compound & symmetry & case & measured & functional & V/N [A^3/atom] \\
\hline
Ba2InSbSe5 & Cmc21 & +0.75% uniaxial strain along [001] & unstrained Ba2InSbSe5 (Cmc21): volume 29.56 Å³/atom (153 K, diffraction) & PBEsol & 29.3 \\